Calculated properties

In experiments on SiO2 (amorphous), the electron mass is 0.5 m_e (film, tunnelling effective mass, thermally grown thin oxide, Fowler-Nordheim tunnelling). Within r²SCAN+rVV10, high quartz (silica) ((0001)-plane biaxial strain: -1.6%) is found to have a mean electron effective mass of 0.52 electron masses.

monoclinic TiWNi2Si4 [P2/m, #10] (2 GPa) was studied in DFT-r2SCAN, where its density of states within about 0.2 eV of the Fermi level equals 0.429 states/eV per atom.

Within DFT-PBE, hexagonal TaMoN2 [P-6, #174] is found to have a volume of 11.2 Å³ per atom.

When unstrained PdSn4 (Ccce) is measured, the volume is 23.55 Å³/atom (diffraction). orthorhombic PdSn4 [Ccce, #68] (uniaxial strain ε = -1% along [001]) was studied in DFT-PBE, where its volume equals 25.5 Å³ per atom.

rhombohedral InGa4Al3Sb8 [R3m, #160] (2 GPa) was studied in DFT-PBEsol, where its lattice constant a equals 4.324 Å, its lattice constant c equals 84.63 Å, its density equals 5.267 g/cm³, its mean distance to the nearest neighbour equals 2.633 Å, its shortest distance from Al to its first shell of neighbours equals 2.639 Å and its longest distance from Al to its first shell of neighbours equals 2.644 Å.

thortveitite-type magnesium pyroarsenate ((001)-plane biaxial strain: -2%) was studied in DFT-PBEsol, where its energy relative to the unstrained cell equals 4.086 meV/atom and its mean in-plane stress, positive in tension equals -2.770 GPa.

When BiBa2NbO6 (double perovskite, R-3) is measured, the band gap is 2.8 eV (film, 300 K, UV-vis-NIR absorption). Within MS2, tetragonal BiBa2NbO6 [P4/mmm, #123] is found to have a calculated band gap of 0.00 eV.

Within PBE+D3(BJ), monoclinic Sb4S3Te3 [C2/m, #12] is found to have a formation energy of -0.18 eV per atom.

TaWMoP3 [Amm2] (+2.4% uniaxial strain along [100], other dimensions held) was studied in DFT-PBE, where its density of states within about 0.2 eV of the Fermi level equals 0.462 states/eV per atom, its energy relative to the unstrained cell equals 11.79 meV/atom and its uniaxial stress, positive in tension equals 10.12 GPa.

tetragonal ScAlN2 [P4/mmm, #123] was studied in PET-OMAD-S (machine-learned potential), where its volume equals 9.9 Å³ per atom.

Experiment gives In0.5Ga0.5N (alloy, wurtzite, P63mc) a band gap of 1.75 eV (film, 295 K, optical absorption). InGaN2 [P-4m2] (+2% uniaxial strain along [110]) was studied in PBE+D4, where its calculated band gap equals 0.24 eV.

rhombohedral Sc4AlN5 [R-3m, #166] was studied in optB86b-vdW, where its calculated smallest direct gap equals 1.312 eV.

Within PET-OMat-S (machine-learned potential), trigonal Hf2ZrMoN4 [P3m1, #156] is found to have a lowest optical phonon at the zone centre (negative if imaginary) of 72.94 cm⁻¹.

Within PBE+D3(BJ), trigonal Ga2TeSe [P-3m1, #164] ((0001)-plane biaxial strain: +1%) is found to have a volume of 27.6 Å³ per atom.

monoclinic HfTi2N3 [C2/m, #12] ((001)-plane biaxial strain: +3%) was studied in DFT-PBEsol, where its lattice constant a equals 13.70 Å, its lattice constant b equals 3.149 Å, its lattice constant c equals 5.999 Å, its density equals 8.357 g/cm³, its mean distance to the nearest neighbour equals 2.137 Å and its shortest distance from Ti to its first shell of neighbours equals 2.081 Å.

trigonal CdHgSeTe [P3m1, #156] ((0001)-plane biaxial strain: -3%) was studied in TPSS, where its energy relative to the unstrained cell equals 12.98 meV/atom and its mean in-plane stress, positive in tension equals -2.114 GPa.

Experiment gives BN (F-43m) a volume of 5.91 Å³/atom (diffraction). cubic boron nitride [Fm-3m, #225] was studied in DFT (LDA), where its volume equals 5.2 Å³ per atom.

trigonal GaAl2N3 [P3m1, #156] (uniaxial strain ε = +3% along [0001]) was studied in PBE+D3, where its mean electron effective mass equals 0.24 electron masses.

Within DFT-PBE, tetragonal In3PSb2 [I-4m2, #119] (lattice fixed to that of In3AsSb2) is found to have a mean distance to the nearest neighbour of 2.780 Å and a mean distance from the P site to its 4 nearest neighbours of 2.691 Å.

ilmenite-type cadmium metastannate (uniaxial strain ε = +2.4% along [0001]) was studied in DFT (LDA) (remark: doubtful), where its hole mass (harmonic mean over directions) equals 2.313 m_e.

Within DFT-PBEsol, monoclinic Al3V3N8 [Pm, #6] (ε_biax = +1.5% in the (100) plane, all other strains zero) (remark: doubtful) is found to have a mean electron effective mass of 1.28 electron masses.

Within DFT-PBE, hexagonal HfC2 [P6/mmm, #191] is found to have a density of states within about 0.2 eV of the Fermi level of 0.275 states/eV per atom, a mean Fermi velocity of 8.888 10⁵ m/s, a Drude plasma energy (mean over directions) of 8.087 eV, a Drude plasma energy (in the basal plane) of 8.785 eV, a Drude plasma energy (along c) of 6.468 eV and a resistivity times mean free path, ρλ (mean over directions) of 7.397 10⁻¹⁶ Ω m².

tetragonal Ta2Rh [I4/mcm, #140] was studied in BLYP, where its lowest optical phonon at the zone centre (negative if imaginary) equals 74.90 cm⁻¹.

Within DFT-PBE, monoclinic Sc5AlN6 [C2/m, #12] ((001)-plane biaxial strain: +2%) is found to have a longest distance from N to its first shell of neighbours of 2.357 Å and a strain normal to the (001) plane of -0.817 %.